Computed values

CoCuAl3 [R3m], (11-20) surface plane, t_film = 6.8 Å / HSE06 hybrid DFT / computed band-gap energy: 0.00 eV
ordered Mg0.75Cd0.25Te [P-4m2], As substituting for Te (As_Te) (next to 2 Cd and 2 Mg), 1/16 substitution / HSE06 hybrid DFT / computed width of the largest electronic gap close to E_F: 2.393 eV / computed E_LUMO − E_HOMO: 0.000 eV [measured: Mg0.75Cd0.25Te (alloy, F-43m): band gap 2.8 eV (film)]
ordered Hf0.25Zr0.75S2 [R-3m], sheet, 3 layers thick / rev-vdW-DF2 / ionisation energy: 6.55 eV
Y3NbRu4 [P4/mmm], (110) surface plane, t_film = 6.9 Å / HSE06 hybrid DFT (remark: doubtful: it includes the strain energy of another functional's geometry) / surface energy: 1.93 J/m²
Ti4CuBi2 [I4/mcm], (100) surface plane, t_film = 10.5 Å / DFT (PBEsol) / surface energy: 1.49 J/m²
KAl2NbO6 [C2/c], neutral O vacancy (V_O) (site 2 of 3), supercell size: 40 atoms, reference: pure elements / vdW-DF2 (remark: doubtful: it includes the strain energy of another functional's geometry) / E_f: 6.49 eV
TlAlPo2 [I4/mcm], (101) surface plane, t_film = 10.7 Å / DFT-LDA / surface energy: 0.50 J/m²
Na4OI2 [I4/mmm], (100) surface plane, t_film = 6.9 Å / DFT (PBEsol) / ionisation energy: 4.42 eV
BaYP2O8 [P-3m1], Cl substituting for O (Cl_O) (1-fold site), 1/24 substitution / HSE06 hybrid DFT / electronic density of states near the Fermi level (within about 0.4 eV): 0.501 states/eV per atom
Sr2NiPdIn2 [Pmn2_1] / SOGGA / electronic density of states near the Fermi level (within about 0.4 eV): 0.604 states/eV per atom
TaSi3C4 [Amm2], neutral Li interstitial, 32-atom cell / vdW-DF-cx / electronic density of states near the Fermi level (within about 0.4 eV): 0.276 states/eV per atom
Mg4IrPtSn2 [P-6m2], Mn substituting for Ir (Mn_Ir), 1/4 substitution / PBEsol+DMFT / largest lasting magnetic moment of any d shell in the paramagnetic regime: 2.869 μB / maximum short-time (τ = 0) d-shell moment: 3.103 μB
Cd2HgSSe2 [Cmc21], (110) surface, 12.8 Å film / MS1 / ionisation energy: 5.79 eV
InGaSSe [Pmn2_1], (100) surface plane, t_film = 9.7 Å / DFT (PBEsol) / ionisation energy: 5.63 eV
Chevrel-phase Mo3Se4 / DFT (PBEsol) / computed width of the largest electronic gap close to E_F: 0.591 eV / computed E_LUMO − E_HOMO: 0.000 eV [measured: band gap 0 eV (Chevrel phase, a metal, no gap)]
IrRu3Pt2Ni2Si8 [Cm] / PET-OMat-S (machine-learned potential) / average volume per atom: 13.3 Å³/atom
GaAl2Sb3 [Cc], (010) surface, 19.5 Å film / HSE06 hybrid DFT / surface energy: 0.58 J/m²
MoCr4Ir [F-43m], Ag substituting for Ir (Ag_Ir), 1/4 substitution / MS0 / electronic density of states near the Fermi level (within about 0.4 eV): 0.853 states/eV per atom
Sc3CuAl2 [P4/mmm], (101) surface, 9.2 Å film / DFT (PBEsol) / electronic density of states near the Fermi level (within about 0.2 eV): 0.758 states/eV per atom
WMoSSe3 [Pm] / HSE06+D3 / average volume per atom: 19.7 Å³/atom
Zr3Nb5C4N4 [P1], neutral Zr vacancy (V_Zr) (next to 4 C and 2 N), simulation box of 32 atoms / r2SCAN meta-GGA / electronic density of states near the Fermi level (within about 0.4 eV): 0.331 states/eV per atom
CaPdAgSi2 [I-4m2], (100) surface plane, t_film = 4.2 Å / DFT-LDA / computed band-gap energy: 0.00 eV
K2HgSnTe4 [I-42m] / DFT (PBEsol) / bulk elastic modulus: 19 GPa
In2Ga2P3As [Pm], neutral In-on-Ga antisite (site 2 of 4), 32-atom cell, from the pure elements / HSE06 hybrid DFT / E_f: 0.33 eV
Co2NiCu3 [P3m1] / r2SCAN meta-GGA (remark: doubtful: it includes the strain energy of another functional's geometry) / ΔH_f: 0.08 eV/atom
Sc4Zr5 [I4/mmm], (110) surface plane, t_film = 13.5 Å / HSE06 hybrid DFT / electronic density of states near the Fermi level (within about 0.2 eV): 0.953 states/eV per atom
Ba6IrPtAu2 [R3], neutral Au vacancy (V_Au) (site 1 of 2), simulation box of 30 atoms / r2SCAN meta-GGA / electronic density of states near the Fermi level (within about 0.4 eV): 0.643 states/eV per atom
CsInBr3 [P-1], (001) surface plane, t_film = 8.7 Å / DFT-LDA / electron affinity χ: 3.27 eV
cesium uranate (Cs2UO4) [I4/mmm] / r²SCAN+D3(BJ)-ATM / ΔH_f: -2.87 eV/atom [measured: formation enthalpy -2.8521 eV/atom (298 K)]
Sr5AgO6 [C2/m], (010) surface plane, t_film = 10.5 Å / DFT (PBEsol) / surface energy: 1.14 J/m²
HfTaCrN3 [C2/m] / MS1 / electronic density of states near the Fermi level (within about 0.4 eV): 0.374 states/eV per atom / near-E_F spin polarization: 5.74 % / maximum atom-resolved spin moment: 2.561 μB
Nb2Rh3Ni3 [Pmmm], neutral Ni on the Rh site (Ni_Rh) (site 1 of 3), simulation box of 32 atoms / HSE06 hybrid DFT / electronic density of states near the Fermi level (within about 0.4 eV): 0.330 states/eV per atom